{"compound": "Ba3ZrTi2O9", "space_group": "Amm2", "system": "hydrogen substitutional on oxygen (next to 1 Ti), on 1 of 18 sublattice sites", "method": "DFT-PBEsol", "substitutional energy [eV]": 4.36}
{"compound": "Mg2IrCu3", "space_group": "R-3m", "system": "neutral antisite iridium on the magnesium sublattice, pure-element reservoirs, 24-atom supercell", "method": "vdW-DF2", "remark": "doubtful: it includes the strain energy of another functional's geometry", "formation energy E_f [eV]": 1.18}
{"compound": "Ba2Pd6CuP", "space_group": "R-3m", "system": "(11-20)-oriented surface, slab thickness = 13.6 Å", "method": "DFT-PBEsol", "calculated VBM–CBM gap [eV]": 0.00}
{"compound": "Fe5WSi4", "space_group": "P4/mmm", "system": "(110) surface, 5.8 Å film", "method": "MACE-MPA-0 (machine-learned potential)", "surface energy [J/m2]": 2.06}
{"compound": "NbW", "space_group": "P4/nmm", "method": "DFT (r2SCAN)", "cell volume per atom [Å3/atom]": 16.8}
{"compound": "Zr2ZnN", "space_group": "Cmcm", "system": "(001)-oriented surface, slab thickness = 4.4 Å", "method": "hybrid DFT (HSE06)", "D(E) averaged from about 0.2 eV below to about 0.2 eV above EF [states/eV per atom]": 0.418}
{"compound": "C3NH5Br", "space_group": "P-1", "method": "HSE06+D3", "calculated VBM–CBM gap [eV]": 4.88}
{"compound": "TiTaW", "space_group": "P3m1", "system": "molybdenum substitutional on tantalum, on 1 of 9 sublattice sites", "method": "DFT (r2SCAN)", "D(E) averaged from about 0.4 eV below to about 0.4 eV above EF [states/eV per atom]": 1.044}
{"compound": "Ga8TeSe3S4", "space_group": "Cm", "system": "arsenic substitutional on selenium (site 3 of 3), 16.7% As doping", "method": "DFT (LDA)", "calculated largest Eg near the Fermi energy [eV]": 0.681, "calculated HOMO-LUMO energy gap ΔEHL [eV]": 0.000}
{"compound": "Sc2BiO", "space_group": "P4/nmm", "system": "(001) surface, 8.3 Å film", "method": "HSEsol", "work function [eV]": 3.11}
{"compound": "RbPt2Se3", "space_group": "R-3m", "method": "hybrid DFT (HSE06)", "calculated largest Eg near the Fermi energy [eV]": 1.727, "calculated HOMO-LUMO energy gap ΔEHL [eV]": 1.727}
{"compound": "Pd9Al2Bi", "space_group": "P4/mmm", "system": "Ni substituting for Pd (site 1 of 4), 1 in 36", "method": "PET-OMat-S (machine-learned potential)", "substitutional energy [eV]": 0.64}
{"compound": "ScCoSn4", "space_group": "Fmmm", "method": "r²SCAN+rVV10", "D(E) averaged from about 0.4 eV below to about 0.4 eV above EF [states/eV per atom]": 0.477}
{"compound": "Pt4Ag", "space_group": "R-3m", "system": "(10-11) surface, 9.5 Å film", "method": "PET-MAD-S 1.6 (machine-learned potential)", "surface energy [J/m2]": 1.75}
{"compound": "NbWSi2C4", "space_group": "P3m1", "system": "boron substitutional on carbon (next to 1 Si and 3 W), on 1 of 16 sublattice sites", "method": "AM05", "remark": "doubtful: it includes the strain energy of another functional's geometry", "substitutional energy [eV]": 0.54}
{"compound": "Fe2PtAu", "space_group": "P4/mmm", "method": "rMS-RPBEl", "D(E) averaged from about 0.2 eV below to about 0.2 eV above EF [states/eV per atom]": 0.621, "average vF [10⁵ m/s]": 4.544, "spin polarization near EF [%]": -52.89, "largest single-site spin moment (m_max) [Bohr magnetons]": 3.053}
{"compound": "AgAu3Hg4Se3S", "space_group": "P1", "method": "hybrid DFT (HSE06)", "remark": "doubtful: it includes the strain energy of another functional's geometry", "energy relative to the composition-weighted average of AgAu3Hg4S4 and AgAu3Hg4Se4 in their P-1 forms [meV per atom]": 3.487}
{"compound": "Ni2CuTe6", "space_group": "C2/m", "method": "r²SCAN+D3(BJ)", "cell parameter a [Å]": 12.28, "cell parameter along the b axis [Å]": 3.861, "cell parameter along the c axis [Å]": 8.601, "mass density [g/cm3]": 7.736, "nearest-neighbor distance averaged over all atoms [Å]": 2.583, "interaxial angle β in the conventional cell [°]": 94.58}
{"compound": "CaZrO3", "space_group": "R-3", "method": "rigid-ion Morse (force field)", "incompressibility [GPa]": 142, "experimental value": "CaZrO3 (Pnma): bulk modulus 154 GPa (high-pressure diffraction)"}
{"compound": "K2NaInI4", "space_group": "P2/m", "system": "neutral missing potassium atom (site 1 of 2), pure-element reservoirs, 32-atom supercell", "method": "PET-OMat-S (machine-learned potential)", "formation energy E_f [eV]": 2.61}
{"compound": "PbAl2ZrO6", "space_group": "P-3m1", "method": "MACE-MPA-0 (machine-learned potential)", "incompressibility [GPa]": 135}
{"compound": "Hf2ZrTiSe8", "system": "nanosheet", "method": "DFT-PBEsol", "electron affinity χ [eV]": 5.28}
{"compound": "MgAu6Ge", "space_group": "P4/mmm", "system": "Sn substituting for Ge, 1 in 4", "method": "DFT (LDA)", "D(E) averaged from about 0.4 eV below to about 0.4 eV above EF [states/eV per atom]": 0.363}
{"compound": "ZrAuZn2", "space_group": "F-43m", "method": "hybrid DFT (HSE06)", "D(E) averaged from about 0.4 eV below to about 0.4 eV above EF [states/eV per atom]": 0.286}
{"compound": "Pb3SnS4", "space_group": "P21/m", "system": "neutral Sn vacancy, 32-atom cell", "method": "DSH", "calculated largest Eg near the Fermi energy [eV]": 0.559, "calculated HOMO-LUMO energy gap ΔEHL [eV]": 0.559}
{"compound": "WRu3Si2", "space_group": "P4/mmm", "system": "(101)-oriented surface, slab thickness = 11.0 Å", "method": "hybrid DFT (HSE06)", "remark": "doubtful: it includes the strain energy of another functional's geometry", "surface energy [J/m2]": 2.97}
{"compound": "Ti2Al", "space_group": "P-62m", "system": "(10-10)-oriented surface, slab thickness = 8.7 Å", "method": "hybrid DFT (HSE06)", "work function [eV]": 3.41}
{"compound": "Cs2Hg2Br2ICl3", "space_group": "Pm", "method": "DFT-PBEsol", "highest Γ-point phonon frequency of the simulation cell [cm^-1]": 238.5}
{"compound": "W3Cr", "space_group": "Fm-3m", "system": "(110)-oriented surface, slab thickness = 8.7 Å", "method": "DFT (r2SCAN)", "work function [eV]": 4.87}
{"compound": "V2MoMn", "space_group": "Fm-3m", "method": "r²SCAN+SOC", "D(E) averaged from about 0.4 eV below to about 0.4 eV above EF [states/eV per atom]": 0.618}
{"compound": "CrIrAl2", "space_group": "Fm-3m", "system": "(110)-oriented surface, slab thickness = 6.4 Å", "method": "DFT (r2SCAN)", "total magnetic moment per atom [μB/atom]": 0.94}
{"compound": "LaAgO", "space_group": "P4/nmm", "system": "(100)-oriented surface, slab thickness = 8.0 Å", "method": "DFT-PBEsol", "E_vac − E_VBM [eV]": 2.75}